Simulation summary

TiWO4 (Cmmm), +2.4% biaxial strain in the (001) plane, other dimensions held by GGA-PBE -> average nearest-neighbor distance 2.019 angstrom, shortest W–X distance (X in the first shell) 2.005 angstrom, first-shell W bond distance (max.) 2.041 angstrom
InGaAlAs3 (Fdd2) by GGA-PBEsol -> hole effective mass mh* harmonically averaged over directions 0.095 m_e, energy difference ΔE with respect to the Cm ordered configuration 3.121 meV atom⁻¹
In2GaN2As (Imm2) by PET-OMAD-S (machine-learned potential) -> lowest optical phonon frequency at Γ (imaginary shown as negative) 74.29 cm^-1
HfNi2Sb (P63/mmc), +3% biaxial strain in the (11-20) plane by GGA-PBE -> density of electronic states g(E) within roughly 0.2 eV on either side of the Fermi level 0.678 states/eV per atom, elastic strain energy 15.45 meV atom⁻¹, mean in-plane stress (negative in compression) 4.790 GPa
Sb2S3, sheet by PW91 -> valence band maximum below the vacuum level 6.16 eV
Ni3AgIn6 (P3m1), -2.4% biaxial strain in the (11-20) plane by PET-MAD-S 1.6 (machine-learned potential) -> elastic strain energy 11.45 meV atom⁻¹, mean in-plane stress (negative in compression) -4.359 GPa
MoSi2-type Au2Al by GGA-PBEsol -> lowest optical phonon frequency at Γ (imaginary shown as negative) 91.56 cm^-1
Ta3Mo2CrN6 (P3m1), -0.5% biaxial strain in the (0001) plane by GGA-PBEsol -> cell length a 2.835 angstrom, cell length c 16.93 angstrom, mass density 12.27 g/cm³, average nearest-neighbor distance 2.145 angstrom, shortest Ta–X distance (X in the first shell) 2.185 angstrom, first-shell Ta bond distance (max.) 2.205 angstrom
ordered Mg0.5Zn0.5O (R-3m), +2% uniaxial strain along [0001] by GGA-PBEsol -> elastic strain energy 3.138 meV atom⁻¹, uniaxial stress (tension positive) 5.523 GPa
Mn2Pd3Ag3 (I4mm), +1.5% uniaxial strain along [001] by GGA-PBE -> magnetic moment 1.10 μ_B/atom
Ba4Ti3O10 (Cmce), at 6 GPa by r²SCAN -> cell length a 5.596 angstrom, unit-cell parameter b 5.596 angstrom, cell length c 28.92 angstrom, mass density 6.255 g/cm³, average nearest-neighbor distance 2.144 angstrom, shortest Ba–X distance (X in the first shell) 2.681 angstrom
WSTe (P-6m2), at 1.5 GPa by PBE+D3(BJ) -> cell length a 3.291 angstrom, cell length c 12.74 angstrom, mass density 9.549 g/cm³, average nearest-neighbor distance 2.564 angstrom, shortest Te–X distance (X in the first shell) 2.690 angstrom, first-shell Te bond distance (max.) 2.690 angstrom
Ti3CoPd2Ge3 (Amm2), +2.25% shear strain between [010] and [001] by GGA-PBEsol -> density of electronic states g(E) within roughly 0.2 eV on either side of the Fermi level 0.773 states/eV per atom
ordered Sn0.25Ge0.75Se (Pm), +2% uniaxial strain along [100], other dimensions held by rev-vdW-DF2 -> electron effective mass m* 0.38 m_e
WC-type molybdenum mononitride by GGA-PBE -> mass density 8.954 g/cm³, average nearest-neighbor distance 2.188 angstrom, cell length a 2.873 angstrom, cell length c 2.852 angstrom, mean N-site bond distance (CN = 6) 2.188 angstrom; vs lab value: a = 2.86, c = 2.804 Å (WC type); MoN (hexagonal): density 9.2 g/cm³ (298 K)
HfNb4C2N3 (R-3m) by r²SCAN (remark: doubtful: it includes the strain energy of another functional's geometry) -> ΔHf -1.08 eV per atom
Mn2IrCu (C2/m), on the lattice of Mn2IrPd by r2SCAN+rVV10 -> calculated energy band gap 0.00 eV
germanium disulfide (Ibam), -2.4% biaxial strain in the (001) plane by PET-OMat-S+D3(BJ) (machine-learned potential) (remark: doubtful: it relaxed to a cell whose proportions differ from the given one's by over 8%) -> elastic strain energy 3.374 meV atom⁻¹, mean in-plane stress (negative in compression) -0.712 GPa
TiLi3 (Pm-3m) by GGA-PBE -> calculated energy band gap 0.00 eV
copper (Fm-3m), -1% biaxial strain in the (001) plane by GGA-PBEsol -> volume per atom 11.2 Å3/atom; vs lab value: unstrained Cu (Fm-3m): volume 11.81 Å³/atom (diffraction)
BaMoP2O8 (C2/m) by GGA-PBE -> magnetic moment 0.17 μ_B/atom
MnNi2Au (Pmm2) by DFT-LDA -> density of electronic states g(E) within roughly 0.2 eV on either side of the Fermi level 0.991 states/eV per atom, Fermi velocity averaged over the Fermi surface 2.296 10⁵ m/s, near-EF spin polarization -46.69 %, largest on-site spin moment 3.588 μB
wurtzite zinc oxide (P63mc), +1.5% shear strain between [11-20] and [0001] by HSE06@PBE -> calculated minimum vertical band gap 2.651 eV; vs lab value: unstrained ZnO (P63mc): band gap 3.2 eV (300 K)
FeNiB2 (Amm2), +1% biaxial strain in the (001) plane, other dimensions held by DFT-LDA -> magnetic moment 0.27 μ_B/atom
Ta4Ge3 (C2/m) by GGA-PBE -> density of electronic states g(E) within roughly 0.2 eV on either side of the Fermi level 0.650 states/eV per atom
Fe2CoNi (Fm-3m) by GGA-PBEsol -> density of electronic states g(E) within roughly 0.2 eV on either side of the Fermi level 1.452 states/eV per atom, Fermi velocity averaged over the Fermi surface 2.012 10⁵ m/s, near-EF spin polarization -79.69 %, largest on-site spin moment 2.693 μB
MgZn5O6 (R3), +2% biaxial strain in the (0001) plane, other dimensions held by GGA-PBE -> hole effective mass mh* harmonically averaged over directions 0.547 m_e, elastic strain energy 8.270 meV atom⁻¹, mean in-plane stress (negative in compression) 5.405 GPa
Ta2CS (Amm2), +2.4% biaxial strain in the (001) plane by MACE-MPA-0 (machine-learned potential) -> elastic strain energy 9.387 meV atom⁻¹, mean in-plane stress (negative in compression) 4.157 GPa
germanium monosulfide (P63/mmc) by r²SCAN -> density of electronic states g(E) within roughly 0.4 eV on either side of the Fermi level 0.095 states/eV per atom
ordered Si0.5Sn0.5 (R-3m), +1% biaxial strain in the (11-20) plane by GGA-PBE -> calculated minimum vertical band gap 0.402 eV
ordered SnS1.25Se0.75 (R3m), +1.6% biaxial strain in the (0001) plane by GLLB-SC -> electron effective mass m* 0.38 m_e
Mg3P2 (Ia-3) by GGA-PBE -> calculated energy band gap 1.61 eV; vs lab value: band gap 1.6 eV (approximate value)